How well do first-principles methods describe LiUN2 (I41/amd)?

Volume. Measurements give 13.31 Å³/atom (diffraction). Calculations give 13.31 Å³/atom with PET-OMat-S (machine-learned potential), 13.24 Å³/atom with PBE, 13.35 Å³/atom with r2SCAN, 13.25 Å³/atom with SevenNet-l3i5 (machine-learned potential) and 12.87 Å³/atom with PBEsol.

Lattice constant c. Measurements give 11.044 Å (diffraction). Calculations give 11.02 Å with PBEsol.

Lattice constant a. Measurements give 4.391 Å (diffraction). Calculations give 4.324 Å with PBEsol.